formula  space group  system  functional  remark  work function φ [eV]  observed
WTe₂  Pmn2₁  two-dimensional structure, 2 layers  PBE+D3(BJ)  doubtful: the result may have an error that comes from the set-up or the analysis  4.39  WTe2 (Pmn21): work function 4.9 eV ((001) face, laser ARPES)
SnCu₃(0001) surface  P6₃/mmc  8.5 Å film  PBE+D3(BJ)  -  4.42  -
NiCoGeSi(010) surface  Pmn2₁  10.5 Å film  DFT (PBEsol)  -  4.74  -
GaTa₂Sc₂As(110) surface  F222  6.8 Å film  DFT (PBE)  -  3.56  -
CrAgTe₂(112̄0) surface  R3m  8.2 Å film  r2SCAN meta-GGA  -  4.99  -
IrTiO₄  -  (100)-oriented film, about 10 Å thick ({110} on the underlying tetragonal axes), with Se for the outermost O  DFT-LDA  -  6.02  -
Co  Fm-3m  (110) surface, 3.7 Å film  DFT (PBE)  -  3.19  Co (fcc, Fm-3m): work function 5 eV
NiPdSi₂(010) surface  Pmc2₁  17.5 Å film  r2SCAN meta-GGA  -  4.30  -
graphite (C)  P63/mmc  sheet, 3 layers  DFT-LDA  -  4.59  C (graphene, P63/mmc): work function 4.6 eV (monolayer)
D019 Co₃W(0001) surface  P6₃/mmc  8.2 Å film  r2SCAN meta-GGA  doubtful  4.99  -
Sn₂CuAu(112̄0) surface  P3̄m1  6.3 Å film  PBEsol+D3  -  4.30  -
SbNbSe4  P2/m  sheet, 2 layers  optB88-vdW  -  5.44  -
NiCdZnSn  P3m1  (11-20) surface, 6.3 Å film  DFT (PBE)  -  4.24  -
Co₂RhAl(110) surface  Pmmm  4.2 Å film  DFT-LDA  -  4.94  -
Fe  -  (111)-oriented film, about 8 Å thick, with Ru for the outermost Fe  DFT (PBE)  -  5.03  -
MoTe₂  P2₁/m  two-dimensional structure, 1 layer  DFT-LDA  -  4.68  MoTe2 (1T' (monoclinic), P21/m): work function 4.5 eV (film, UPS)